DFT results

DFT-PBE predicts that SnPbSi4Ge6 (C222, no. 21) has an atomic volume of 24.8 Å³/atom.
DFT (r2SCAN) gives ordered Sn0.125Si0.1875Ge0.6875 (Pm, no. 6) an atomic volume of 23.7 Å³/atom.
PET-OMAD-S (machine-learned potential) gives HfTaB2 (P4/mmm, no. 123) an atomic volume of 12.7 Å³/atom.
vdW-DF-C09 gives SiV2MoO10 (P-4, no. 81) an atomic volume of 11.7 Å³/atom.
Measurements on BaPSe3 (P21/c) find a volume of 28.68 Å³/atom (diffraction). DFT-PBE gives BaPSe3 (P2_1/c, no. 14) an atomic volume of 30.2 Å³/atom.
DFT-PBEsol predicts that Pt2GeCO2 (Pc, no. 7) has an atomic volume of 12.6 Å³/atom.
PBE+D3(BJ) predicts that SnSSe (P63mc) has an atomic volume of 24.0 Å³/atom.
In the lab, PbWO4 (I41/a) shows a volume of 14.91 Å³/atom (diffraction). PET-OMat-S (machine-learned potential) gives scheelite-type PbWO4 (I41/a) an atomic volume of 15.8 Å³/atom.
SevenNet-l3i5 (machine-learned potential) gives FeNi3O4 (Pm-3m) (remark: not the ground state) an atomic volume of 9.7 Å³/atom.
PET-OMat-S (machine-learned potential) predicts that B6P (R-3m) has an atomic volume of 8.8 Å³/atom.
In the lab, Ge (Fd-3m) shows a volume of 22.64 Å³/atom (298 K, diffraction). DFT-PBE gives Ge (germanium) an atomic volume of 23.9 Å³/atom.
DFT (LDA) gives Fe2CoNi (Pmmm, no. 47) an atomic volume of 10.0 Å³/atom.